Q: What does r²SCAN give for horváthite-(Y) (NaY(CO3)F2)?
A: The volume per atom is 13 Å³ per atom.
In experiments on it, the volume is 12.57 Å³/atom (diffraction).

Task: estimate the r²SCAN result for LaCrN3 (C2/c, No. 15).
Answer: volume per atom 15 Å³ per atom

Task: estimate the r2SCAN+U result for MgMnB2O5 (P-1, No. 2).
Answer: volume per atom 10 Å³ per atom

Task: estimate the r²SCAN result for Sr3MgNb2O9 (P-3m1, No. 164).
Answer: volume per atom 13 Å³ per atom

Task: estimate the r²SCAN result for GdNi2B2C (I4/mmm, No. 139).
Answer: volume per atom 11 Å³ per atom

Q: What does r²SCAN give for Cu2InBS4 (I-4)?
A: The volume per atom is 17 Å³ per atom.

Q: What does r²SCAN give for NdRh3B (Pm-3m, No. 221)?
A: The volume per atom is 15 Å³ per atom.
Measurements on NdRh3B (Pm-3m) find a volume of 14.92 Å³/atom (diffraction).

Task: estimate the r²SCAN result for Ho2SiO4S (Pbcm, No. 57).
Answer: volume per atom 14 Å³ per atom
In experiments on it, the volume is 13.92 Å³/atom (diffraction).